Compound, Space group, System, Theory, Result, experimental value
In2 Mo1 O5, "Cc, #9", -, r2SCAN+U, theoretical density 6.71 g/cm^3; ΔE vs. competing phases 69 meV atom⁻¹, -
FeGe2, I4/mcm, (110) surface, GGA-PBEsol, γ_surf 1.4 J/m2, -
Fe3 Mg1 O4, "P2/m, #10", "double counting: following, bands: pbesol, kelvin: 600", "PBEsol+DMFT at 600 K, paramagnetic", calculated energy gap of the paramagnetic state from dynamical mean-field theory 2.6 eV; largest dynamically screened local magnetic moment along a single axis in the paramagnetic phase (DMFT) 3.85 μB; maximum DMFT instantaneous local moment √⟨m_z²⟩ 3.87 μB, -
Cr1 F7 O2 Tc2, "C2/c, #15", -, HSE, calculated minimum direct energy gap 2.34 eV; theoretical density 4.29 g/cm^3; ΔE vs. competing phases 2 meV atom⁻¹, -
Ca3Al2Si3O12 garnet, -, -, r²SCAN, shear elastic modulus 109 GPa; Young modulus 269 GPa, "shear modulus 107 GPa (cubic garnet, single crystal, resonant ultrasound spectroscopy)"
Co7 H1, "R-3m, #166", -, r²SCAN, bulk modulus B 207 GPa, -
Co1 Cu1 Ge2 Pd2, "C2/m, #12", -, r²SCAN, shear elastic modulus 48 GPa; Young modulus 131 GPa, -
La1 Pd6 Si3, "P4/mmm, #123", -, r²SCAN, volume per atom 18 Å³ per atom, -
ZrIr2Pt, P4/mmm, (111) surface, r²SCAN, electron work function 4.9 eV, -
ZnMoN2, R3m, -, r²SCAN, theoretical density 7.48 g/cm^3; ΔE vs. competing phases 10 meV atom⁻¹; E_coh 4.60 eV atom⁻¹, -
Ba3 P4 Ru2, "C2/m, #12", -, r²SCAN, volume per atom 27 Å³ per atom, -
GdIBr, P63mc, (11-28) surface, r2SCAN+rVV10, γ_surf 0.5 J/m2, -
Sb25 Se40 Ta1, "R3, #146", -, r2SCAN+rVV10, total magnetic moment per atom 0.0 Bohr magnetons per atom, -
Ruddlesden-Popper distrontium titanate, "I4/mmm, #139", -, r²SCAN, shear elastic modulus 82 GPa; Young modulus 207 GPa, -
Ba1 H6 Si1, "R-3m, #166", -, r²SCAN, shear elastic modulus 21 GPa; Young modulus 53 GPa, -
Al2 O5 Si1, "P42/mnm, #136", -, r²SCAN, shear elastic modulus 16 GPa; Young modulus 45 GPa, "Al2 O5 Si1 (sillimanite, Pnma): shear modulus 91.5 GPa (single crystal, 298 K, isotropic aggregate value), Young's modulus 236 GPa (single crystal, isotropic average)"